Zr-Pt-Ag compound Zr₄PtAg in P4/mmm, Pt-site Cu, site fraction 1/4 by vdW-DF3-opt1 => near-Fermi-level density of states (DOS, window half-width ≈ 0.4 eV) 0.705 states/eV per atom
calcium silver gallium nitride (Ca₂AgGaN) in P2₁/m, (001) face, 22.1 Å thick film by PBEsol => workfunction 2.50 eV
HgB₂C₈N₈ in P3̄m1, neutral missing B atom, periodic cell with 38 atoms by r2SCAN+D4 => total spin magnetic moment of the cell 1 μ_B, largest local spin magnetic moment μ_spin 0.678 μ_B
ordered Hf₀.₅Zr₀.₅MoSi in Pmn2₁ by AM05 (remark: doubtful: it includes the strain energy of another functional's geometry) => energy of mixing ΔE_mix (reference states: HfMoSi and ZrMoSi, both in space group Pnma) 0.511 meV per atom
stannite-type Cu₂HgSnS₄, Hg-site Zn, site fraction 1/4 by PET-OMAD-S (machine-learned potential) => substitution energy E_sub -1.16 eV
Rh-Pt-Zn compound RhPt₂Zn in R3̄m, (112̄0) face, 9.6 Å thick film by PBEsol => computed VBM–CBM gap 0.00 eV
Hf₃Zr₄CN₆ in P1, neutral missing Hf atom (site 1 of 3), periodic cell with 28 atoms by OFR2 => near-Fermi-level density of states (DOS, window half-width ≈ 0.4 eV) 0.253 states/eV per atom
Pb₆SSe₅ in C2/m by PBEsol => mean atomic volume 27.8 Å³/atom
Ir-Pt-Ni-Pd compound Ir₆Pt₄NiPd in P1̄ by vdW-DF2 => computed VBM–CBM gap 0.00 eV
In3Ga5P8 in Pmm2, neutral P vacancy (site 4 of 6), 32-atom cell, from the pure elements by PET-OMat-S (machine-learned potential) => E_form 2.93 eV
Li₂BaMnV₂O₈ in P3̄, neutral vanadium-on-Li antisite, 42-atom simulation cell, with respect to the elemental phases by r2SCAN+rVV10 (remark: doubtful: it includes the strain energy of another functional's geometry) => E_form 2.30 eV
Cu₂ZnGeS₂Se₂ in Fmm2, neutral missing Ge atom, 32-atom simulation cell, with respect to the elemental phases by r2SCAN => E_form 2.69 eV
platinum selenide (PtSe) in P4₂/m, (110) face, 11.9 Å thick film by PET-OMat-S (machine-learned potential) => surface energy per unit area 1.00 J/m2
hafnium molybdenum platinum silicide (Hf₂MoPtSi₂) in Pmn2₁, (010) face, 13.4 Å thick film by HSE06 => computed VBM–CBM gap 0.00 eV
titanium vanadium germanide (TiVGe) in I4/mmm, (001) face, 6.9 Å thick film by v2-sregTM => workfunction 3.62 eV
ordered Hf₀.₅Ti₀.₅GeO₄ in Cm, neutral Ge self-interstitial, 36-atom simulation cell, with respect to the elemental phases by r2SCAN => E_form 4.15 eV
Sc-Cu-Ga compound Sc₃Cu₆Ga₅ in C2/m by PBEsol => near-Fermi-level density of states (DOS, window half-width ≈ 0.4 eV) 0.500 states/eV per atom
SrMoO4 in P21/c by r2SCAN => mean atomic volume 15.5 Å³/atom; vs lab value: SrMoO4 (I41/a): volume 14.71 Å³/atom (diffraction)
CdIn₄Sb₄Se in Cm by PET-OMat-S (machine-learned potential) (remark: doubtful) => mean atomic volume 35.4 Å³/atom
BaIrF6 in R-3m, La substituting for Ba, 1 in 8 by r2SCAN => total spin magnetic moment of the cell 7 μ_B, largest local spin magnetic moment μ_spin 0.568 μ_B
ordered W₀.₅Mo₀.₅S₀.₅Se₁.₅ in P2₁/m, neutral S-on-W antisite, periodic cell with 24 atoms by r2SCAN+D3(BJ) => computed E_LUMO − E_HOMO 0.000 eV
VSnS4 in P2/c, sheet, 1 layer by rVV10 => cleavage energy E_cl 0.39 J/m2
Mg-Rh-In compound MgRh₃In₂ in P3̄m1, (101̄0) face, 11.6 Å thick film by PBEsol => near-Fermi-level density of states (DOS, window half-width ≈ 0.2 eV) 0.429 states/eV per atom
Ca-Y-Pt-Sn compound CaYPt₄Sn₂ in P6̄m2, (112̄0) face, 4.5 Å thick film by r2SCAN => computed VBM–CBM gap 0.00 eV